[PET-OMat-S (machine-learned potential)] monoclinic Hg2Ge2Sb3As [C2, #5]: Voigt–Reuss–Hill shear modulus = 18.41 GPa, Young's modulus (Voigt–Reuss–Hill average) = 48.21 GPa, Hill-averaged Poisson ratio = 0.310, speed of sound (longitudinal, polycrystalline) = 3.192 km s⁻¹, transverse wave speed cT in a polycrystalline solid = 1.676 km s⁻¹, Debye temperature ΘD from the average sound velocity = 177.2 K
[DFT-PBEsol] orthorhombic VCo5 [Cmmm, #65] (remark: doubtful; without LO-TO splitting): top zone-centre optical mode = 277 cm⁻¹
[DFT-PBEsol] rhombohedral YInSSe [R3m, #160]: mass density = 5.004 g/cc, mean nearest-neighbour (NN) spacing = 2.838 angstrom, length of lattice vector a = 3.990 angstrom, unit-cell edge length c = 22.73 angstrom, mean bond length between the Y site and its 6 nearest neighbours = 2.785 angstrom
[DFT-HSE06] tetragonal Nb3Ag2 [I4/mmm, #139]: min. optical phonon freq. at Γ (imag. as negative) = 104.6 cm⁻¹
[DFT-r2SCAN] trigonal CsYSnCl6 [P312, #149], under biaxial strain of -2.25% in the (0001) plane (remark: without LO-TO splitting): top zone-centre optical mode = 256 cm⁻¹
[PBEsol+DMFT] LaNi2P2 [I4/mmm], at 7.5 GPa: largest local d moment surviving at long times in the paramagnet = 0.033 μB, largest instantaneous d-shell magnetic moment = 0.976 μB, mass enhancement factor = 1.164
[PET-OMat-S (machine-learned potential)] cubic Ca3Al [Pm-3m, #221] (remark: without LO-TO splitting): top zone-centre optical mode = 218 cm⁻¹
[DFT-PBEsol] monoclinic Cd2AsP3 [C2, #5] (remark: doubtful): hole conductivity effective mass (directional harmonic mean) = 0.657 mₑ
[DFT-r2SCAN] triclinic In4S2Te3Se [P1, #1], +2% biaxial (010) strain at constant perpendicular cell length: strain energy = 4.027 meV atom⁻¹, mean biaxial stress (tension positive) = 0.926 GPa
[DFT-PBEsol] NiAs-type TiS, -3.6% [1-100] uniaxial strain: atomic volume = 14.0 Å³ per atom [experimental value: unstrained TiS (P63/mmc): volume 15.18 Å³/atom (diffraction)]
[PBEsol+DMFT] BaRuIrAs2 [I-4m2]: largest local d moment surviving at long times in the paramagnet = 0.046 μB, largest instantaneous d-shell magnetic moment = 1.456 μB, mass enhancement factor = 1.043
[DFT-PBEsol] orthorhombic InTaO4 [Cmmm, #65], under biaxial strain of +1.5% in the (001) plane: strain energy = 4.876 meV atom⁻¹, mean biaxial stress (tension positive) = 4.645 GPa
[DFT-PBEsol] trigonal Cd2Hg2SeTe3 [P3m1, #156]: ΔHf = -0.26 eV atom⁻¹
[DFT-PBEsol] cubic La4N3 [Pm-3m, #221]: compression modulus = 108 GPa
[DFT-PBEsol] rhombohedral Sr4P2BrI [R-3m, #166]: electron band mass = 0.42 mₑ
[DFT-PBEsol] MgAu2ZnGa [P3m1]: density of states N(E) averaged over approximately EF ± 0.2 eV = 0.245 states/eV per atom, Voigt–Reuss–Hill shear modulus = 22.94 GPa, Young's modulus (Voigt–Reuss–Hill average) = 63.61 GPa, c11 = 125.5 GPa, c12 = 57.29 GPa, c13 = 73.67 GPa